Simulation summary

Within r2SCAN+rVV10, Ba2CdAs2 (space group Ibam) is found to have a density of 5.52 g/cm³, an energy above competing phases of 36 meV/atom and a cohesive energy of 3.51 eV/atom.
CsAlGeS4 (space group I222) was studied in PBEsol, where its computed band gap equals 2.84 eV.
Within r2SCAN with independent particles and HSE06's gap, at long wavelengths, langasite-type barium niobium gallium silicate is found to have a long-wave birefringence by independent particles of 0.037 and a long-wave refractive index by independent particles of 1.81.
Within PBEsol, Reuss's bound at 300 K, CoS4Ti2 (space group Fd-3m) is found to have a Reuss bulk modulus at 300 K by PBEsol of 102.2 GPa.
MAX-phase Hf2NSn was studied in PBEsol, where its net magnetic moment equals 0.00 μB per atom.
Sr2AlSbO6 (space group Fm-3m) was studied in r²SCAN, where its hole mass in the heaviest direction equals 1.71 mₑ, its holes' distance to the next band at their edge equals 0.00 eV, its least vertical distance from the electrons' band to the next, near its edge equals 2.90 eV and its holes' least distance to the next band, among the states near their edge equals 0.00 eV.
NiPdZn2 (space group P4/mmm) was studied in phonons alone in PBEsol, at 300 K, where its mean free path of electrons at 300 K equals 28.3 nm.
BiGaLi2 (space group Fm-3m) was studied in r2SCAN with spin-orbit coupling, where its inversion energy by r2SCAN (negative if inverted) equals -0.24 eV.
CsCl-type BePd was studied in r²SCAN, where its net magnetic moment equals 0.00 μB per atom.
La3Y2Si3 (space group P63/mcm) was studied in r²SCAN, where its root-mean-square Fermi velocity equals 2.66 10⁵ m/s.
CsCuF4 (space group C2/c) was studied in HSE06, where its computed band gap equals 3.28 eV.
Within r²SCAN, CaGe4LuNi2 (space group Amm2) is found to have a formation energy of -0.60 eV per atom.
Within r²SCAN, AgHf4Pt (space group P4/mmm) is found to have a computed band gap of 0.00 eV.
Within r²SCAN, CaBe2Zn2P3 (space group R-3m) is found to have a formation energy of -0.45 eV per atom.
CaNi2Si (space group P63/mmc) was studied in r²SCAN, where its volume equals 16.7 Å³ per atom. Experimentally, CaNi2Si (P63/mmc) has a volume of 17.16 Å³/atom (diffraction).
Within r²SCAN, Hf2O6RaSr (space group Cmmm) is found to have a net magnetic moment of 0.00 μB per atom.
Within r2SCAN, for the best-conducting or the mean polarisation, Au4Ba3Li2 (space group I4/mmm) is found to have an energy of the lowest plasmon for the best-conducting or the mean polarisation of 2.73 eV.
Within HSE06, sodium metathioantimonite (space group Pc) is found to have a computed band gap of 1.56 eV. As measured, NaSbS2 (C2/c) has an optical gap of 1.73 eV (at room temperature, by diffuse reflectance, on a powder).
C2InLiO6 (space group C2/c) was studied in HSE06, where its net magnetic moment equals 0.00 μB per atom.
Within r²SCAN, CsCo2TaSe6 (space group Cm) is found to have a density of 5.41 g/cm³, an energy above competing phases of 25 meV/atom and a cohesive energy of 4.06 eV/atom.
Within r²SCAN, alpha-niobium oxide phosphate is found to have an electronic permittivity of 3.81, a lowest optical vibration at Γ of 69 cm⁻¹ and a highest vibration at Γ, with the longitudinal shift of 1227 cm⁻¹.
Al2SiTa (space group I4/mmm) was studied in r²SCAN, where its computed band gap equals 0.00 eV.
Within r2SCAN+rVV10, H4MgRb2 (space group Pnma) is found to have a net magnetic moment of 0.00 μB per atom.
HgTe3Y4 (space group Pm-3m) was studied in r2SCAN+rVV10, for the best-conducting or the mean polarisation, where its energy of the lowest plasmon for the best-conducting or the mean polarisation equals 15.59 eV.
Within HSE06, HgWO4 (space group C2/c) is found to have a computed band gap of 3.66 eV.
C2Lu4PbSb (space group Pmma) was studied in r2SCAN+rVV10, where its spin polarisation of the current, negative for the minority spin equals 0.0 %, its root-mean-square Fermi velocity equals 5.75 10⁵ m/s, its lowest plasma frequency of any direction equals 1.38 eV, its resistivity times mean free path equals 22.7 10⁻¹⁶ Ω m², its resistivity times mean free path, along the best axis equals 14.2 10⁻¹⁶ Ω m² and its resistivity times mean free path, along the worst axis equals 105.7 10⁻¹⁶ Ω m².
Cl3Li2Na (space group Cmc21) was studied in r²SCAN, where its static dielectric constant equals 4.4.
B2 AuZn was studied in PBEsol, where its rise of pressure for each kelvin at fixed volume and 300 K by PBEsol equals 9.81 MPa/K and its product of the bulk modulus and the squared mean linear expansion at 300 K by PBEsol equals 70.0 J/(m³ K²).
Within HSE06, BaH4Pt (space group P21/c) is found to have a computed band gap of 3.52 eV.
Within r²SCAN, Al6Au2Pt (space group Immm) is found to have a volume of 17.8 Å³ per atom.
Within r²SCAN, LiPdAgSb (space group F-43m) is found to have a net magnetic moment of 0.00 μB per atom.
Br2F2Nb (space group I4/mmm) was studied in r2SCAN, from the optical spectrum, where its plasma energy of the free electrons equals 1.14 eV.